First-principles data

* zinc-blende GaAs (F-43m), (110) surface, 4.0 Å film: HSE03 ionization energy 5.53 eV; vs experiment: ionisation energy 5.56 eV ((110) face)
* GaN3Sc2(0 0 1) (#139), 19.7 Å thick film: LDA ionization energy 3.88 eV
* β-GaSe (P63/mmc), sheet, 2 layers: MS2 ionization energy 5.72 eV; vs experiment: GaSe (P-6m2): ionisation energy 5.4 eV (ultraviolet photoemission in ultrahigh vacuum)
* HfS8TiZr2, nanosheet: SCAN ionization energy 6.65 eV
* orthorhombic GeS (#62), nanosheet, number of layers: 1: rVV10 ionization energy 5.12 eV; vs experiment: GeS (orthorhombic (GeS-type, Pnma)): ionisation energy 5.7 eV (photoemission)
* orthorhombic MgN2Si(1 0 0) (#33), 13.2 Å thick film: GGA-PBE ionization energy 4.78 eV
* MgZnS2 (R3m), (11-20) surface, 7.8 Å film: HSE06@PBE ionization energy 7.04 eV
* GePtZr(1 1 0) (#216), 8.7 Å thick film: WC ionization energy 3.63 eV
* HfO4Sn(0 1 0) (#11), 6.9 Å thick film: PBE0@PBE ionization energy 8.56 eV
* zincblende BP(1 1 0), 20.8 Å thick film: r2SCAN+D3(BJ) ionization energy 5.66 eV
* CaClF(11-20) (#194), 5.9 Å thick film: r²SCAN ionization energy 6.92 eV
* ε-GaTe, nanosheet, 3L: PBE+rVV10L ionization energy 4.70 eV; vs experiment: GaTe (C2/m): ionisation energy 4.95 eV
* w-BN (P63mc), (10-10) surface, 8.9 Å film: HSE06@PBE ionization energy 7.19 eV
* zincblende CdSe(1 1 0), 8.8 Å thick film: GGA-PBEsol ionization energy 5.79 eV; vs experiment: CdSe (phase not stated): ionisation energy 6.62 eV (single crystal, (110) face, 1x1 surface)
* guanajuatite (Bi2Se3), (1 0 0) face, 17.5 Å thick film: HSE06@PBE ionization energy 5.72 eV
* GeO4Ti(0 1 0) (#65), 9.6 Å thick film: r²SCAN ionization energy 7.77 eV
* InGa5Se4S2, sheet: GGA-PBEsol (remark: doubtful) ionization energy 5.95 eV
* Zr4S4TeSe3, sheet: GGA-PBEsol ionization energy 5.43 eV
* CsLiO4Te(1 0 0) (#82), 12.1 Å thick film: GGA-PBE ionization energy 6.65 eV
* TlGeF3, Cd substituting for Tl in a sheet, 1 in 4: GGA-PBEsol (remark: doubtful) ionization energy 4.06 eV
* Hf2Se6Zr (#12), nanosheet, 2L: LDA ionization energy 5.69 eV
* stishovite (O2Si), (0 0 1) face, 8.1 Å thick film: r²SCAN ionization energy 7.13 eV; vs experiment: O2Si (amorphous): ionisation energy 9.4 eV
* rocksalt AgCl(0 0 1), 14.0 Å thick film: GGA-PBE ionization energy 5.53 eV; vs experiment: AgCl (Fm-3m): ionisation energy 6 eV (photoemission threshold)
* Ga5P2As3 (Imm2), (100) surface, 5.9 Å film: r²SCAN ionization energy 5.41 eV